DFT results

We ran PBEsol+D3 on BBr3 [P6_3/m] (at 3 gigapascals) (remark: without LO-TO splitting) and found that its maximum zone-center phonon frequency (no LO-TO splitting) is 800 cm⁻¹.
We ran GGA-PBEsol on Mg2CdP2 [P3m1] (remark: without LO-TO splitting) and found that its maximum zone-center phonon frequency (no LO-TO splitting) is 314 cm⁻¹.
When Zn4S2SeTe [Cm] is calculated with r²SCAN (remark: without LO-TO splitting), the maximum zone-center phonon frequency (no LO-TO splitting) is 294 cm⁻¹.
We ran HSE on MgLaCu2Al [I-4m2] (remark: without LO-TO splitting) and found that its maximum zone-center phonon frequency (no LO-TO splitting) is 282 cm⁻¹.
We ran PET-OMat-S (machine-learned potential) on MnNiF6 [R-3] (remark: without LO-TO splitting) and found that its maximum zone-center phonon frequency (no LO-TO splitting) is 565 cm⁻¹.
When TiNbC2 [R3m] (on the lattice of TiCrC2) is calculated with HSE (remark: without LO-TO splitting), the maximum zone-center phonon frequency (no LO-TO splitting) is 908 cm⁻¹.
When NiAu2Si [I4/mmm] is calculated with GGA-PBEsol (remark: without LO-TO splitting), the maximum zone-center phonon frequency (no LO-TO splitting) is 209 cm⁻¹.
We ran PET-OMAD-S+D3(BJ) (machine-learned potential) on BaMgPH [P6_3mc] (-2% equibiaxial strain in (0001)) (remark: without LO-TO splitting) and found that its maximum zone-center phonon frequency (no LO-TO splitting) is 1211 cm⁻¹.
When A15 Mo3Al [Pm-3n] is calculated with WC (remark: without LO-TO splitting), the maximum zone-center phonon frequency (no LO-TO splitting) is 355 cm⁻¹.
We ran PET-OMat-S (machine-learned potential) on Ca2FeO3 [Immm] (remark: without LO-TO splitting) and found that its maximum zone-center phonon frequency (no LO-TO splitting) is 671 cm⁻¹.
When CaCd2Sb2 [P-3m1] (at 4 gigapascals) is calculated with r²SCAN (remark: without LO-TO splitting), the maximum zone-center phonon frequency (no LO-TO splitting) is 186 cm⁻¹.
When K2NaBi [P6_3/mmc] (under biaxial strain of -3% in the (0001) plane, other dimensions fixed) is calculated with HSE (remark: without LO-TO splitting), the maximum zone-center phonon frequency (no LO-TO splitting) is 165 cm⁻¹.
When BeAg2GeS4 [I-42m] (lattice parameters set to BeAg2SnS4 values) is calculated with DFT-LDA (remark: without LO-TO splitting), the maximum zone-center phonon frequency (no LO-TO splitting) is 506 cm⁻¹.
We ran rev-vdW-DF2 on r-BN (remark: without LO-TO splitting) and found that its maximum zone-center phonon frequency (no LO-TO splitting) is 1341 cm⁻¹. In experiments on BN (R3m), the highest zone-centre phonon is 1366 cm⁻¹ (rhombohedral, ABC stacking, powder, Raman spectroscopy).
We ran r²SCAN+D3(BJ) on AsSI [C2/m] (remark: without LO-TO splitting) and found that its maximum zone-center phonon frequency (no LO-TO splitting) is 374 cm⁻¹.
When ordered Sn0.1Ge0.3Si0.6 [R3m] (+2.4% equibiaxial strain in (0001)) is calculated with MACE-MPA-0 (machine-learned potential) (remark: without LO-TO splitting), the maximum zone-center phonon frequency (no LO-TO splitting) is 399 cm⁻¹.
We ran HISS+SOC on Cd3In2GaP3Se3 [Cm] (remark: without LO-TO splitting) and found that its maximum zone-center phonon frequency (no LO-TO splitting) is 363 cm⁻¹.
We ran r²SCAN on TaW2B6 [R-3m] (remark: without LO-TO splitting) and found that its maximum zone-center phonon frequency (no LO-TO splitting) is 899 cm⁻¹.
We ran GGA-PBEsol on CdZnSn2O6 [R3] (lattice parameters set to CoZnSn2O6 values) (remark: without LO-TO splitting) and found that its maximum zone-center phonon frequency (no LO-TO splitting) is 662 cm⁻¹.
When FeIr2Cd3 [P4/mmm] (on the lattice of FeIr2Al3) is calculated with r²SCAN (remark: without LO-TO splitting), the maximum zone-center phonon frequency (no LO-TO splitting) is 338 cm⁻¹.
We ran GGA-PBEsol on Mn2CoSn [F-43m] (-1.2% [111] uniaxial strain) (remark: doubtful; without LO-TO splitting) and found that its maximum zone-center phonon frequency (no LO-TO splitting) is 254 cm⁻¹.
When WAs2 [P-6m2] is calculated with BEEF-vdW (remark: without LO-TO splitting), the maximum zone-center phonon frequency (no LO-TO splitting) is 300 cm⁻¹.
When CdHg3ZnS5 [R3m] (at 2 gigapascals) is calculated with Stillinger-Weber (force field) (remark: without LO-TO splitting), the maximum zone-center phonon frequency (no LO-TO splitting) is 462 cm⁻¹.
We ran GGA-PBEsol on beta-SiC (remark: without LO-TO splitting) and found that its maximum zone-center phonon frequency (no LO-TO splitting) is 786 cm⁻¹. In the lab, SiC (F-43m) shows a highest zone-centre phonon of 797.5 cm⁻¹ (3C (zinc blende), 292 K, FTIR reflectance).
When CsZn2BO3Cl2 [R32] (-1.5% biaxial strain in the (0001) plane, other dimensions held) is calculated with SevenNet-0 (machine-learned potential) (remark: without LO-TO splitting), the maximum zone-center phonon frequency (no LO-TO splitting) is 1236 cm⁻¹.
When NiSn [P6_3/mmc] (+0.75% [0001] uniaxial strain) is calculated with HSE (remark: without LO-TO splitting), the maximum zone-center phonon frequency (no LO-TO splitting) is 257 cm⁻¹.
We ran WC on ZrCo2P2 [P-3m1] (at 4.5 gigapascals) (remark: without LO-TO splitting) and found that its maximum zone-center phonon frequency (no LO-TO splitting) is 437 cm⁻¹.
When W2IrRu [I4/mmm] (lattice parameters set to W2IrCo values) is calculated with MACE-MPA-0 (machine-learned potential) (remark: without LO-TO splitting), the maximum zone-center phonon frequency (no LO-TO splitting) is 223 cm⁻¹.
When La2Ni2GeSi [P-6m2] is calculated with GGA-PBEsol (remark: without LO-TO splitting), the maximum zone-center phonon frequency (no LO-TO splitting) is 317 cm⁻¹.
When CrB-type NbB [Cmcm] (+4.5% equibiaxial strain in (010)) is calculated with HSE (remark: without LO-TO splitting), the maximum zone-center phonon frequency (no LO-TO splitting) is 538 cm⁻¹.
We ran HSE on Ti4NiPd [P4/mmm] (remark: without LO-TO splitting) and found that its maximum zone-center phonon frequency (no LO-TO splitting) is 335 cm⁻¹.
When MgZr3 [I4/mmm] (-0.75% equibiaxial strain in (001)) is calculated with HSE (remark: without LO-TO splitting), the maximum zone-center phonon frequency (no LO-TO splitting) is 269 cm⁻¹.